Computed values

Heusler LuNi2Sn in Fm-3m; MS2; calculated VBM–CBM gap 0.00 eV
KF in Fm-3m; PBEsol+D3; calculated VBM–CBM gap 6.22 eV [experiment: band gap = 10.8 eV (rock salt, mostly low-temperature values)]
cubic K2Se in No. 225, lattice parameters set to K2Te values; r²SCAN; calculated VBM–CBM gap 2.12 eV
rhombohedral HfSiC2 in No. 160, +2% [0001] uniaxial strain, lateral dimensions fixed; HSE06@PBE; calculated VBM–CBM gap 2.04 eV
tetragonal HgNa2O2 in No. 139, at 7.5 GPa; DFT-LDA; calculated VBM–CBM gap 1.28 eV
2H-MoSSe in No. 186, (0001) plane strained biaxially by +2%; HSE06@PBE; calculated VBM–CBM gap 1.18 eV [experiment: MoSSe (Janus 1H monolayer, P3m1): optical gap = 1.75 eV (monolayer, 77 K, photoluminescence)]
tetragonal TlLiO2 in No. 141, lattice parameters set to LiScO2 values; GGA-PBEsol; calculated VBM–CBM gap 0.00 eV
cubic perovskite CaCsF3 in No. 221; HSE06@PBE; calculated VBM–CBM gap 9.25 eV